DFT results

## FeCo2Zn (space group Fm-3m)
r2SCAN results
heat of formation: -0.06 eV/atom

## tetragonal cesium lead iodide (CsPbI₃) (space group I4/mcm, No. 140)
SG4 results
calculated smallest direct gap: 1.355 eV

## LiInS2 (space group R-3m)
CAM-B3LYP results
calculated electronic band gap: 5.47 eV
measured: LiInS2 (orthorhombic wurtzite-type (beta-NaFeO2 type), Pna21): band gap = 3.57 eV (single crystal, 300 K, optical absorption edge)

## HfMoSn (space group I4/mmm), on the lattice of HfNbSn
r2SCAN results
avg. NN distance r_NN: 2.875 Å
average Mo-site bond length (12 nearest neighbors): 2.973 Å

## tetragonal AlGaN₃Sc (space group I4mm, No. 107), external pressure of 4 GPa
PET-OMAD-S (machine-learned potential) results
volume per atom: 9.6 Å3/atom

## hexagonal MoN₃Ta₂ (space group P6̄2c, No. 190)
r2SCAN+SOC results
heat of formation: -0.96 eV/atom

## tetragonal Al₃Ga₂Hf (space group P4̄m2, No. 115)
PBEsol results
remark: doubtful: the cell is unstable against strain in DFT
elastic constant C11: 145.0 GPa
elastic constant C12: 36.66 GPa
elastic constant C13: 67.04 GPa
elastic constant C33: 189.6 GPa
elastic constant C44: -26.60 GPa

## Sr2SeF2 (space group I4/mmm)
PET-MAD-S 1.6+D3(BJ) (machine-learned potential) results
bulk modulus B: 55 GPa

## Y2NiZn (space group Fm-3m)
PET-OMat-S (machine-learned potential) results
polycrystalline P-wave velocity: 4.245 km s⁻¹
polycrystalline shear wave velocity: 2.103 km s⁻¹
θ_D from the mean sound velocity: 255.1 K

## orthorhombic CoCuPd₈ (space group Cmmm, No. 65), external pressure of 9 GPa
PBEsol+SOC results
magnetic moment: 0.39 μB/atom

## orthorhombic Pt₅V₃ (space group Amm2, No. 38)
PET-OMat-S (machine-learned potential) results
minimum optical phonon frequency ω_min at the Γ point (imaginary modes negative): 71.93 cm^-1

## tetragonal CuNiZr₄ (space group I422, No. 97)
HSE06 results
volume per atom: 18.7 Å3/atom

## orthorhombic MnRu₃Sc₂Si₄ (space group C222, No. 21)
PBEsol results
remark: doubtful: it relaxed to a cell whose proportions differ from the given one's by over 8%
heat of formation: -0.74 eV/atom

## trigonal HfN₃TiV (space group P3m1, No. 156), +1.6% (0001) biaxial strain
PET-OMat-S (machine-learned potential) results
minimum optical phonon frequency ω_min at the Γ point (imaginary modes negative): 117.7 cm^-1

## rhombohedral As₄Co₄S₃Se (space group R3, No. 146)
PBEsol results
elastic constant C33: 277.8 GPa
elastic constant C44: 131.3 GPa
highest Γ-point phonon frequency of the simulation cell: 380.7 cm^-1
Poisson's ratio (Voigt–Reuss–Hill average): 0.202
polycrystalline P-wave velocity: 6.676 km s⁻¹
polycrystalline shear wave velocity: 4.080 km s⁻¹

## monoclinic Cd₂MgSe₄Zn (space group Pm, No. 6), external pressure of 1 GPa
PBEsol results
remark: doubtful
low-frequency dielectric constant: 9.4